Calculated properties

compound & space group & method & mean atomic volume [Å3/atom] & experiment \\
\hline
GaAs & - & PBEsol+D3 & 22.6 & volume 22.59 Å³/atom (diffraction) \\
YSc3InN5 & Cm & DFT (PBEsol) & 12.1 & - \\
Sc3In2N5 & C2/m & DFT (r2SCAN) & 11.9 & - \\
orthorhombic MoW2Ta2 & Fmm2 & DFT (PBEsol) & 16.3 & - \\
vacancy-ordered double perovskite SnCs2Cl6 & Fm-3m & DFT (PBEsol) & 30.8 & volume 30.77 Å³/atom (diffraction) \\
orthorhombic PtPd5Ge3 & Amm2 & DFT (r2SCAN) & 15.2 & - \\
monoclinic Sn2ZrS6 & C2/m & MACE-MPA-0+D3(BJ) (machine-learned potential) & 22.4 & - \\
In2PN & P-4m2 & PBE+D3(BJ) & 20.5 & - \\
trigonal ordered Mg0.25Zn0.75O & P3m1 & PET-MAD-S 1.6 (machine-learned potential) & 11.8 & - \\
orthorhombic PtNiCo2B2 & Fmm2 & DFT (PBEsol) & 9.4 & - \\
trigonal Zn2SrAs2 & P-3m1 & CHGNet 0.3.0 (machine-learned potential) & 23.3 & - \\
Sc4AlN5 & C2/m & DFT (PBE) & 10.9 & - \\
trigonal FeAl2Co3 & P-3m1 & EAM (force field) & 12.4 & - \\
trigonal Al4GaInP6 & P3m1 & DFT (r2SCAN) & 21.4 & - \\
NaLi3Al4O8 & C2 & DFT (PBEsol) & 11.1 & - \\
alpha-quartz GeO2 & - & rigid-ion Morse (force field) & 16.6 & volume 13.54 Å³/atom (298 K, diffraction) \\
orthorhombic ordered W0.5Mo0.5S2 & Pmma & PET-MAD-S 1.6+D3(BJ) (machine-learned potential) & 17.9 & - \\
rock-salt ScN & Fm-3m & DFT (r2SCAN) & 11.5 & volume 11.39 Å³/atom (diffraction) \\
Ba2Sn2Hf3ZrO12 & Cm & MACE-MPA-0+D3(BJ) (machine-learned potential) & 14.7 & - \\
rock-salt CdO & - & DFT (PBEsol) & 13.0 & volume 12.94 Å³/atom (diffraction) \\
rock-salt InN & Fm-3m & PET-OMAD-S (machine-learned potential) & 12.6 & InN (P63mc): volume 15.39 Å³/atom (diffraction) \\
orthorhombic Hf4C3 & Fmmm & DFT (PBE) & 14.2 & - \\
B20 RuSi & - & DFT (PBE) & 13.3 & - \\
defect chalcopyrite Al2ZnSe4 & - & DFT (PBE) & 24.8 & volume 23.58 Å³/atom (diffraction) \\